{"formula": "gallium sesquisulfide", "sg": "R-3c", "xc": "PBE", "remark": "without LO-TO splitting", "highest-frequency Γ mode without LO–TO splitting [1/cm]": 345, "experiment": "Ga2S3 (Cc): highest zone-centre phonon 411 cm⁻¹ (powder, infrared spectroscopy)"}
{"formula": "MgO", "sg": "Fm-3m", "case": "-0.8% biaxial strain in the (111) plane", "xc": "PBE", "remark": "without LO-TO splitting", "highest-frequency Γ mode without LO–TO splitting [1/cm]": 386, "experiment": "unstrained MgO (rocksalt, Fm-3m): highest zone-centre phonon 396 cm⁻¹ (single crystal, 300 K, infrared spectroscopic ellipsometry)"}
{"formula": "vacancy-ordered double perovskite cesium hexachlorotellurate", "sg": "Fm-3m", "xc": "PBEsol", "remark": "without LO-TO splitting", "highest-frequency Γ mode without LO–TO splitting [1/cm]": 281, "experiment": "highest zone-centre phonon 289 cm⁻¹ (single crystal, Raman)"}
{"formula": "Fe2PtNi", "sg": "I4/mmm", "xc": "PET-OMat-S (machine-learned potential)", "remark": "without LO-TO splitting", "highest-frequency Γ mode without LO–TO splitting [1/cm]": 268}
{"formula": "rock-salt rubidium iodide", "xc": "PBEsol", "remark": "without LO-TO splitting", "highest-frequency Γ mode without LO–TO splitting [1/cm]": 74, "experiment": "RbI (Fm-3m): highest zone-centre phonon 76 cm⁻¹ (film, far-infrared transmission)"}
{"formula": "Cd3BeS3Se", "sg": "P3m1", "xc": "PET-MAD-S 1.6 (machine-learned potential)", "remark": "without LO-TO splitting", "highest-frequency Γ mode without LO–TO splitting [1/cm]": 546}
{"formula": "ordered RuSn0.25Si0.75", "sg": "R3", "xc": "PET-OMAD-S (machine-learned potential)", "remark": "without LO-TO splitting", "highest-frequency Γ mode without LO–TO splitting [1/cm]": 406}
{"formula": "BaSrZnO3", "sg": "Imm2", "xc": "CHGNet 0.3.0 (machine-learned potential)", "remark": "without LO-TO splitting", "highest-frequency Γ mode without LO–TO splitting [1/cm]": 426}
{"formula": "MoSTe", "case": "free-standing 2D crystal, isotropic in-plane strain of +1%", "xc": "Stillinger-Weber (force field)", "remark": "without LO-TO splitting", "highest-frequency Γ mode without LO–TO splitting [1/cm]": 483}
{"formula": "wurtzite indium(III) antimonide", "xc": "PBE+D3(BJ)", "remark": "without LO-TO splitting", "highest-frequency Γ mode without LO–TO splitting [1/cm]": 178, "experiment": "InSb (zincblende, F-43m): highest zone-centre phonon 179.6 cm⁻¹ (300 K, polarized micro-Raman)"}
{"formula": "Sc2InGaS6", "sg": "R3", "xc": "MACE-MPA-0 (machine-learned potential)", "remark": "without LO-TO splitting", "highest-frequency Γ mode without LO–TO splitting [1/cm]": 319}
{"formula": "K4BeAs2", "sg": "R-3m", "xc": "PET-MAD-S 1.6+D3(BJ) (machine-learned potential)", "remark": "without LO-TO splitting", "highest-frequency Γ mode without LO–TO splitting [1/cm]": 809}
{"formula": "rock-salt titanium monocarbide", "sg": "Fm-3m", "xc": "optB88-vdW", "remark": "without LO-TO splitting", "highest-frequency Γ mode without LO–TO splitting [1/cm]": 504}
{"formula": "hexagonal tungsten disilicide", "xc": "r2SCAN", "remark": "without LO-TO splitting", "highest-frequency Γ mode without LO–TO splitting [1/cm]": 421, "experiment": "WSi2 (I4/mmm): highest zone-centre phonon 450 cm⁻¹ (film, Raman scattering)"}
{"formula": "lanthanum(III) oxide", "sg": "P6/mmm", "case": "-2% (0001) biaxial strain", "xc": "PBEsol", "remark": "without LO-TO splitting", "highest-frequency Γ mode without LO–TO splitting [1/cm]": 579, "experiment": "unstrained La2O3 (P-3m1): highest zone-centre phonon 408 cm⁻¹ (single crystal, Raman spectroscopy)"}
{"formula": "rutile ferrous fluoride", "sg": "P4_2/mnm", "case": "sheared by +2.25% between the [110] and [001] axes", "xc": "PBE", "remark": "without LO-TO splitting", "highest-frequency Γ mode without LO–TO splitting [1/cm]": 460, "experiment": "unstrained FeF2 (P42/mnm): highest zone-centre phonon 494 cm⁻¹ (Raman)"}
{"formula": "In2NAs", "sg": "R3m", "case": "-2% (0001) biaxial strain", "xc": "r2SCAN", "remark": "without LO-TO splitting", "highest-frequency Γ mode without LO–TO splitting [1/cm]": 488}
{"formula": "GaAl4PAs4", "sg": "R3m", "case": "(0001) biaxial strain, ε_∥ = +2%, ε_⊥ = 0", "xc": "PBE", "remark": "without LO-TO splitting", "highest-frequency Γ mode without LO–TO splitting [1/cm]": 412}
{"formula": "vanadium monocarbide", "sg": "Fm-3m", "case": "lattice parameters set to TaC values", "xc": "optB86b-vdW", "remark": "without LO-TO splitting", "highest-frequency Γ mode without LO–TO splitting [1/cm]": 298}
{"formula": "Mg2ZnO3", "sg": "P-3m1", "case": "-3% uniaxial strain along [0001]", "xc": "PBE", "remark": "without LO-TO splitting", "highest-frequency Γ mode without LO–TO splitting [1/cm]": 607}
{"formula": "InGa2Sb3", "sg": "P3m1", "xc": "PET-OMat-S (machine-learned potential)", "remark": "without LO-TO splitting", "highest-frequency Γ mode without LO–TO splitting [1/cm]": 203}
{"formula": "2H-elemental silver", "case": "+1% uniaxial strain parallel to [0001]", "xc": "r2SCAN", "remark": "without LO-TO splitting", "highest-frequency Γ mode without LO–TO splitting [1/cm]": 161}
{"formula": "rock-salt silver(I) chloride", "sg": "Fm-3m", "case": "uniaxial [001] strain of +1.6%, laterally clamped", "xc": "PBE", "remark": "without LO-TO splitting", "highest-frequency Γ mode without LO–TO splitting [1/cm]": 92, "experiment": "unstrained AgCl (Fm-3m): highest zone-centre phonon 119 cm⁻¹ (25 K, far-infrared reflection)"}
{"formula": "sodium bismuthate(V)", "sg": "R3c", "xc": "PBEsol", "remark": "without LO-TO splitting", "highest-frequency Γ mode without LO–TO splitting [1/cm]": 621}